Calculated properties

| compound | space group | case | method | result | measured |
|---|---|---|---|---|---|
| antifluorite Li2Se | Fm-3m | at 1.5 GPa | PET-OMAD-S (machine-learned potential) | volume 16.8 Å³ per atom | Li2Se (Fm-3m) at ambient pressure: volume = 18.05 Å³/atom (diffraction) |
| defect chalcopyrite cadmium thiogallate | - | - | GGA-PBEsol | lowest optical phonon at the zone centre (negative if imaginary) 81.34 cm⁻¹; mean lattice thermal conductivity at 300 K 7.251 W/(m K); lattice thermal conductivity across the c axis at 300 K 6.871 W/(m K); lattice thermal conductivity along the c axis at 300 K 8.010 W/(m K); mean lattice thermal conductivity at 300 K with a single isotope of each element 7.434 W/(m K) | - |